| Compound | Space group | Case | Method | Result | observed |
|---|---|---|---|---|---|
| Nb₂Al₂Pb₃BaO₁₂ | I4mm | - | GGA-PBE | formation energy -2.3 eV atom⁻¹ | - |
| Al₃Cu₃Co | Imm2 | - | GGA-PBEsol | cell length a 2.778 angstrom; b-axis lattice constant 3.421 angstrom; lattice parameter c 18.21 angstrom; theoretical density 6.344 g/cm3; average nearest-neighbor distance 2.475 angstrom; minimum distance from Co to its nearest neighbors 2.414 angstrom | - |
| PtCo₃Fe₄ | Cmmm | - | WC | D(E) averaged from about 0.2 eV below to about 0.2 eV above EF 0.995 states/eV per atom; spin polarization near the Fermi level -68.96 %; largest local magnetic moment (spin contribution) 2.817 Bohr magnetons | - |
| Zr₃HfO₈ | P4̄m2 | -2% uniaxial deformation along [001] | GGA-PBE | average Poisson strain 0.203 % | - |
| ReWS₂Se₂ | R3m | - | r²SCAN | D(E) averaged from about 0.2 eV below to about 0.2 eV above EF 0.522 states/eV per atom | - |
| AlAgLi₂ | F4̄3m | - | PBEsol+D3(BJ) | atomic volume 14 Å^3/atom | volume 16.00 Å³/atom (diffraction) |
| Ge3Si | P3m1 | - | SCAN | calculated bandgap 0.2 eV | - |
| Mn2AlP2 | Cmmm | - | r²SCAN | D(E) averaged from about 0.2 eV below to about 0.2 eV above EF 0.547 states/eV per atom; spin polarization near the Fermi level 10.93 %; largest local magnetic moment (spin contribution) 2.654 Bohr magnetons | - |
| NiKRbO₂ | C2/c | - | PBE+U | largest local magnetic moment (spin contribution) 1.750 Bohr magnetons | - |
| Al7As4Sb3 | R3m | +0.5% biaxial strain in the (0001) plane | GGA-PBE | direction-averaged hole mass mh (harmonic mean) 0.240 m_0; E(ε) − E(0) 0.507 meV atom⁻¹; avg. in-plane stress (+ = tension) 0.634 GPa | - |
| SnBaS₂ | P2₁/c | +2% [010] uniaxial strain, lateral dimensions fixed | GGA-PBEsol | calculated lowest direct bandgap 1.676 eV | unstrained SnBaS2 (monoclinic, P21/c): band gap 2.4 eV |
| disilver carbonate | C2/m | in the unit cell of Na₂CO₃ | GGA-PBEsol | direction-averaged hole mass mh (harmonic mean) 1.729 m_0 | - |